## SrHfN2 [P4/nmm]
AM05 results
volume: 16.4 Å³/atom

## NbP2 [C2/m]
optB88-vdW results
volume: 16.4 Å³/atom

## AlGaSe5 [No. 82], at 2 GPa
r2SCAN meta-GGA results
volume: 23.6 Å³/atom

## beryllium telluride (BeTe) [No. 136]
DFT (PBEsol) results
volume: 23.2 Å³/atom

## MoAuSe4 [No. 10]
r2SCAN+rVV10 results
volume: 22.6 Å³/atom

## copper aluminium diselenide (CuAlSe2) [No. 84], +1.5% biaxial strain in the (001) plane
DFT (PBEsol) results
volume: 25.4 Å³/atom
experiment: unstrained CuAlSe2 (I-42d): volume = 21.54 Å³/atom (diffraction)

## Mg2ZnO3 [No. 71]
r2SCAN meta-GGA results
volume: 10.5 Å³/atom

## CaPdAg [Imma]
r2SCAN+rVV10+SOC results
volume: 19.8 Å³/atom